DFT (PBE) gives LiRuIn2 (space group Fm-3m) a volume of 17 Å³ per atom. In experiments on it, the volume is 16.69 Å³/atom (diffraction).
DFT (r2SCAN) predicts that Nb3V3O13 (space group Cm) has a volume of 13 Å³ per atom.
DFT (PBE) gives Mg2NiSn (space group P6_3/mmc) a volume of 20 Å³ per atom.
r²SCAN+rVV10 gives SrCaCr2O4 (space group P4/mmm) a volume of 13 Å³ per atom.
DFT (PBE) gives La5Pt2Te (space group I4/mcm) a volume of 30 Å³ per atom.
DFT (r2SCAN) predicts that ZrPd3Si3 (space group Cmcm) has a volume of 15 Å³ per atom. As measured, it has a volume of 14.91 Å³/atom (295 K, diffraction).
DFT (r2SCAN) gives Sc2CoC3 (space group Amm2) a volume of 11 Å³ per atom.
r²SCAN+rVV10 gives Rb2TlInCl6 (space group Fm-3m) a volume of 33 Å³ per atom.
r²SCAN+rVV10 predicts that Li7Mn2AgBi4 (space group Cm) has a volume of 21 Å³ per atom.
r²SCAN+rVV10 predicts that Co2TiSi (space group Fm-3m) has a volume of 12 Å³ per atom.
DFT (r2SCAN) predicts that CuUO4 (space group P2_1/c) has a volume of 13 Å³ per atom.
rev-vdW-DF2 gives ScAlTe3 (space group R3m) a volume of 31 Å³ per atom.
r²SCAN+rVV10 gives NaCuCr2Se4 (space group R3m) a volume of 20 Å³ per atom.
DFT (r2SCAN) gives Cs2NaAlP2 (space group Ibam) a volume of 29 Å³ per atom.
DFT (PBE) predicts that Al2WO6 (space group P42/mnm) has a volume of 10 Å³ per atom.
r²SCAN+rVV10 predicts that KPdZr2Te6 (space group R-3) has a volume of 35 Å³ per atom.
r²SCAN+rVV10 predicts that TlAu3Te2 (space group P-3m1) has a volume of 30 Å³ per atom.
DFT (PBE) predicts that TiTa2B6 (space group P6/mmm) has a volume of 9 Å³ per atom.
DFT (r2SCAN) predicts that UAl2 (space group P6_3/mmc) has a volume of 20 Å³ per atom.
r²SCAN+U gives LiVO2(SO4) (space group Pna2_1) a volume of 12 Å³ per atom.
DFT (r2SCAN) gives LiY3Zn2Bi4 (space group P63/mmc) a volume of 27 Å³ per atom.
DFT (r2SCAN) predicts that LiRhH (space group P4/mmm) has a volume of 9 Å³ per atom.
DFT (r2SCAN) gives Sc2CoAl4Ge2 (space group I4/mmm) a volume of 17 Å³ per atom.
r²SCAN+U gives LiFeF6 (space group P4_2nm) a volume of 11 Å³ per atom.
DFT (r2SCAN) predicts that Hg3Te2I2 (space group I2_13) has a volume of 37 Å³ per atom. Experimentally, Hg3Te2I2 (C2/c) has a volume of 34.77 Å³/atom (diffraction).
DFT (r2SCAN) predicts that CsK2 (space group P6_3/mmc) has a volume of 93 Å³ per atom. When CsK2 (P63/mmc) is measured, the volume is 87.50 Å³/atom (diffraction).
hybrid DFT (HSE06) gives LiCN (space group Pmmn) a volume of 12 Å³ per atom. Measurements on LiCN (Pnma) find a volume of 17.69 Å³/atom (diffraction).
DFT (r2SCAN) gives CaAuP (space group F-43m) a volume of 22 Å³ per atom. In the lab, CaAuP (P63/mmc) shows a volume of 20.47 Å³/atom (diffraction).
HSEsol predicts that Ba2HgWO6 (space group C2) has a volume of 20 Å³ per atom.
r²SCAN+rVV10 gives Cs2NiBr6 (space group Fm-3m) a volume of 32 Å³ per atom.
DFT (r2SCAN) predicts that Sc2Ni2Ge (space group P4/mbm) has a volume of 16 Å³ per atom.
DFT (PBE) predicts that Ba5Pb3O (space group I4/mcm) has a volume of 40 Å³ per atom.